Calculated properties

Crystal	Space group	System	Functional	Remark	Result	experimental value
Au2BrF	I41md	-	PBE+D3(BJ)	doubtful	mean electronic dielectric constant ε$_∞$ 6.693; n$_∞$ (orientational average) 2.587	-
MgO$_4$Zn$_3$	#25	biaxial ε$_∥$ = -2%, (001) plane	DFT-PBEsol	doubtful	mean electronic dielectric constant ε$_∞$ 4.475; n$_∞$ (orientational average) 2.115	-
CdS$_4$Y$_2$ thiospinel	-	biaxial ε$_∥$ = +1%, (001) plane	r²SCAN+D3(BJ)	-	mean electronic dielectric constant ε$_∞$ 5.510; n$_∞$ (orientational average) 2.347	-
zinc blende SZn	#216	-	DFT-PBE	-	mean electronic dielectric constant ε$_∞$ 5.997; n$_∞$ (orientational average) 2.449; birefringence n$_∥$ − n$_⊥$ relative to the optic axis 0.000	electronic permittivity = 5.13 (cubic), refractive index = 2.4 (cubic, at 632 nm, 298 K); SZn (wurtzite, P63mc): size of the birefringence = 0.02
C$_2$PbSi	#156	at the lattice parameters of SnSiC$_2$	DFT-PBEsol	doubtful	mean electronic dielectric constant ε$_∞$ 9.709; n$_∞$ (orientational average) 3.116	-
BeO$_2$Zn	#156	biaxial ε$_∥$ = +1.5%, (0001) plane	DFT-PBEsol	-	mean electronic dielectric constant ε$_∞$ 3.899; n$_∞$ (orientational average) 1.974; birefringence n$_∥$ − n$_⊥$ relative to the optic axis 0.038	-
α-quartz O$_2$Si	-	-	DFT (LDA)	-	mean electronic dielectric constant ε$_∞$ 2.497	electronic permittivity = 2.4 (α-quartz)
Ti2SnGeO8	Cmm2	-	DFT-PBEsol	-	mean electronic dielectric constant ε$_∞$ 6.094; n$_∞$ (orientational average) 2.469	-
AlN	#216	3 GPa	DFT (r2SCAN)	-	mean electronic dielectric constant ε$_∞$ 4.235	AlN (zinc blende, F-43m) at ambient pressure: electronic permittivity = 4.2
Ba$_2$O$_6$ScTa	#25	biaxial ε$_∥$ = -2%, (010) plane	DFT-PBEsol	doubtful	mean electronic dielectric constant ε$_∞$ 5.170; n$_∞$ (orientational average) 2.274	-
wurtzite TeZn	-	-	DFT-PBEsol	doubtful	mean electronic dielectric constant ε$_∞$ 8.776	TeZn (F-43m): electronic permittivity = 7.28 (300 K)
Al$_2$N$_5$Sc$_2$Y	#166	-	DFT-PBEsol	-	mean electronic dielectric constant ε$_∞$ 9.020; n$_∞$ (orientational average) 3.003; lowest optical phonon frequency at Γ (imaginary shown as negative) 96.35 cm-1	-
Cu$_2$GaO$_4$Sc	#10	at the lattice parameters of ScCu$_2$InO$_4$	DFT-PBE	doubtful	mean electronic dielectric constant ε$_∞$ 5.996	-
O$_8$SiSn$_3$	#65	uniaxial strain ∥ [001]: +3%, transverse dimensions constant	DFT-PBE	doubtful	mean electronic dielectric constant ε$_∞$ 4.913; n$_∞$ (orientational average) 2.216	-
Cu$_2$GaInO$_4$	#164	-	DFT-PBEsol	doubtful	mean electronic dielectric constant ε$_∞$ 5.724; n$_∞$ (orientational average) 2.392	-
MgTe$_2$Zn	#115	-	DFT (r2SCAN)	-	mean electronic dielectric constant ε$_∞$ 6.257; n$_∞$ (orientational average) 2.501	-
BiOS$_2$Sc	#129	-	PBE+D3(BJ)	doubtful	mean electronic dielectric constant ε$_∞$ 14.65; n$_∞$ (orientational average) 3.827	-
CdS$_2$Se$_2$Zn$_3$	#156	6 GPa	DFT-PBE	doubtful	mean electronic dielectric constant ε$_∞$ 6.709	-
tetragonal GeO$_2$	-	-	DFT (LDA)	-	mean electronic dielectric constant ε$_∞$ 4.433; n$_∞$ (orientational average) 2.106	electronic permittivity = 4.4 (along c), refractive index = 2.05 (tetragonal, rutile)
F$_6$LuY	#10	-	DFT-PBEsol	-	mean electronic dielectric constant ε$_∞$ 2.451; n$_∞$ (orientational average) 1.565	-
CaClNSr	#160	(0001) plane strained biaxially by +3.6%, remaining dimensions unchanged	DFT (r2SCAN)	-	mean electronic dielectric constant ε$_∞$ 4.232	-
O1-NiO$_2$	#164	biaxial ε$_∥$ = +1%, (0001) plane	PBE+D3(BJ)	doubtful	mean electronic dielectric constant ε$_∞$ 13.64	-
GaN$_2$Sc	#166	at the lattice parameters of ScInN$_2$	DFT-PBE	doubtful	mean electronic dielectric constant ε$_∞$ 11.63; n$_∞$ (orientational average) 3.410	-
vacancy-ordered double perovskite Cl$_6$Rb$_2$Sn	-	under uniaxial strain of +1.5% in the [110] direction	DFT-PBEsol	-	mean electronic dielectric constant ε$_∞$ 2.945; n$_∞$ (orientational average) 1.716	unstrained Cl6Rb2Sn (Fm-3m): refractive index = 1.665 (powder, at 589 nm, grain immersion in white light)
tetragonal O$_3$SrTi	-	-	DFT-PBEsol	-	mean electronic dielectric constant ε$_∞$ 6.374; n$_∞$ (orientational average) 2.525	O3SrTi (Pm-3m): electronic permittivity = 6.1 (from refractive index squared); O3SrTi (cubic perovskite, Pm-3m): refractive index = 2.38 (at 633 nm, 298 K)
Bi$_2$Co$_2$TiZr	#115	at the lattice parameters of ZrTiCo$_2$Sb$_2$	DFT (r2SCAN)	doubtful	mean electronic dielectric constant ε$_∞$ 18.80; n$_∞$ (orientational average) 4.336	-
zinc blende InP	-	-	DFT-PBEsol	doubtful	mean electronic dielectric constant ε$_∞$ 12.98; n$_∞$ (orientational average) 3.602	electronic permittivity = 9.6 (table mostly at 300 K), refractive index = 3.1 (at 4000 nm)
CdMgSe$_3$Zn	#156	at the lattice parameters of MgCdZnS$_3$	DFT-PBEsol	-	mean electronic dielectric constant ε$_∞$ 6.377; n$_∞$ (orientational average) 2.525	-
beta-Si3N4	P63/m	started as P63/m	DFT (LDA)	-	mean electronic dielectric constant ε$_∞$ 4.290; n$_∞$ (orientational average) 2.071; birefringence n$_∥$ − n$_⊥$ relative to the optic axis 0.019	electronic permittivity = 4, refractive index = 2.04 (β, single crystal, at 589 nm, along c, immersion)
SeTe$_3$W$_2$	#156	biaxial ε$_∥$ = -0.8%, (0001) plane	PBE+D3(BJ)	doubtful	mean electronic dielectric constant ε$_∞$ 16.17; n$_∞$ (orientational average) 4.021	-
HfO$_4$Si	#216	-	DFT-PBE	-	mean electronic dielectric constant ε$_∞$ 2.219	HfO4Si (phase not stated): electronic permittivity = 3.8
rock salt CaTe	#225	-	PBE+D3	-	mean electronic dielectric constant ε$_∞$ 6.758; n$_∞$ (orientational average) 2.599; birefringence n$_∥$ − n$_⊥$ relative to the optic axis 0.000	-